First-principles data

Experimentally, ZnSiP2 (I-42d) has a band gap of 2.1 eV (chalcopyrite, earlier experiments on single crystals). When chalcopyrite-type zinc silicon diphosphide is calculated with HSE, the calculated band gap is 2.0 eV.